Calculated properties

Task: estimate the PBE result for orthorhombic PbAlPt (Imma, No. 74).
Answer: V/N 20.2 Å3/atom

Task: estimate the LDA result for cubic ordered SrZr₀.₅Ti₀.₅O₃ (Fm3̄m, No. 225).
Answer: V/N 12.6 Å3/atom

When Sb (Pm-3m) is measured, the volume is 31.55 Å³/atom (diffraction).
Task: estimate the r²SCAN+rVV10 result for Sb (Pm-3m).
Answer: V/N 29.2 Å3/atom

Task: estimate the PBE result for Ti2V2Si3Ge (Pmm2) (+3% uniaxial strain along [001]).
Answer: V/N 14.5 Å3/atom

In experiments on unstrained CuAl2 (I4/mcm), the volume is 14.96 Å³/atom (diffraction).
Task: estimate the PBEsol result for fluorite-type CuAl₂ (Fm3̄m, No. 225) ((001) biaxial strain, ε = -3%).
Answer: V/N 15.1 Å3/atom

Task: estimate the PBE result for monoclinic FeLa₄Sb₉ (C2/m, No. 12).
Answer: V/N 29.2 Å3/atom

Q: What does vdW-DF-cx give for orthorhombic VTi₂ZrC₄ (Pmmm, No. 47)?
A: The V/N is 10.4 Å3/atom.

Task: estimate the rigid-ion Morse (force field) result for orthorhombic GeSi₂O₆ (C222, No. 21) (3 GPa).
Answer: V/N 14.6 Å3/atom

Q: What does SevenNet-0 (machine-learned potential) give for rhombohedral CdB₂HfO₆ (R3̄, No. 148) (3 GPa)?
A: The V/N is 10.9 Å3/atom.

Task: estimate the PBE result for hexagonal SnSi₂ (P6/mmm, No. 191).
Answer: V/N 20.3 Å3/atom

Q: What does PET-OMAD-S (machine-learned potential) give for rhombohedral ordered Ga₄P₂.₅Sb₀.₅Bi (R3m, No. 160)?
A: The V/N is 23.6 Å3/atom.

Q: What does PBEsol give for ε-CoSi?
A: The V/N is 10.6 Å3/atom.

Q: What does PBEsol+D3(BJ) give for monoclinic SnCl₄ (P2/c, No. 13)?
A: The V/N is 25.2 Å3/atom.

Q: What does optB88-vdW give for WPtSe4 (P2/m)?
A: The V/N is 22.9 Å3/atom.

Q: What does PET-OMat-S (machine-learned potential) give for LiMg2 (P63/mmc) (-1% uniaxial strain along [0001])?
A: The V/N is 21.4 Å3/atom.

Task: estimate the MACE-MPA-0 (machine-learned potential) result for InAlN2 (P4/mmm).
Answer: V/N 11.0 Å3/atom

Experiment gives ScBiO3 (C2) a volume of 13.73 Å³/atom (diffraction).
Q: What does PBEsol give for rhombohedral ScBiO₃ (R3̄c, No. 167)?
A: The V/N is 12.9 Å3/atom.

Measurements on unstrained PdGe (Pnma) find a volume of 15.75 Å³/atom (diffraction).
Q: What does PBEsol give for MnP-type PdGe (Pnma) (-1% biaxial strain in the (010) plane)?
A: The V/N is 15.7 Å3/atom.

Task: estimate the optB88-vdW result for trigonal ordered SnS₁.₅Se₀.₅ (P3m1, No. 156) (4 GPa).
Answer: V/N 22.3 Å3/atom

Q: What does SevenNet-l3i5+D3(BJ) (machine-learned potential) give for trigonal LuLaO₃ (P3m1, No. 156) (under uniaxial strain of +1.6% in the [0001] direction)?
A: The V/N is 14.5 Å3/atom.

Q: What does r²SCAN+rVV10 give for rhombohedral Ge₂BiSbS₅ (R3m, No. 160)?
A: The V/N is 23.4 Å3/atom.

Q: What does PET-OMAD-S (machine-learned potential) give for YGaInN3 (Cm)?
A: The V/N is 14.7 Å3/atom.

When unstrained SiO2 (P41212) is measured, the volume is 14.40 Å³/atom (338 K, diffraction).
Q: What does PET-OMAD-S (machine-learned potential) give for α-cristobalite SiO₂ ((110) biaxial strain, ε = +2%)?
A: The V/N is 15.5 Å3/atom.

Q: What does GFN1-xTB (tight binding) give for tetragonal ordered AlP₀.₂₅Sb₀.₂₅As₀.₅ (I4̄, No. 82) ((110) biaxial strain, ε = +1.6%)?
A: The V/N is 22.8 Å3/atom.

Q: What does r²SCAN give for hexagonal CaGe₂ (P6/mmm, No. 191)?
A: The V/N is 23.3 Å3/atom.

Q: What does GFN1-xTB (tight binding) give for trigonal NbTi₅N₆ (P3̄m1, No. 164) (under uniaxial strain of +0.75% in the [11̄00] direction)?
A: The V/N is 8.6 Å3/atom.

Task: estimate the SevenNet-l3i5+D3(BJ) (machine-learned potential) result for monoclinic ordered AlAs₀.₇₅Sb₀.₂₅ (Cm, No. 8) ((010) biaxial strain, ε = +0.5%).
Answer: V/N 24.7 Å3/atom

Task: estimate the PBEsol result for tetragonal ordered Ni₃Ge₀.₅Si₀.₅ (P4/mmm, No. 123) ((001) biaxial strain, ε = +2%).
Answer: V/N 10.9 Å3/atom

Q: What does PET-OMat-S (machine-learned potential) give for 2H-Si₀.₅Ge₀.₅ ((0001) biaxial strain, ε = +1%)?
A: The V/N is 22.3 Å3/atom.

Task: estimate the PBEsol result for rhombohedral MgCaS₂ (R3̄m, No. 166).
Answer: V/N 19.8 Å3/atom

Task: estimate the rev-vdW-DF2 result for trigonal SnVS₂Se₂ (P3m1, No. 156) ((0001) biaxial strain, ε = -1.6%).
Answer: V/N 21.4 Å3/atom

When Fe2O3 (R-3c) is measured, the volume is 10.06 Å³/atom (diffraction).
Task: estimate the PBEsol result for hematite (Fe₂O₃) (moments aligned ferromagnetically) (remark: doubtful).
Answer: V/N 8.5 Å3/atom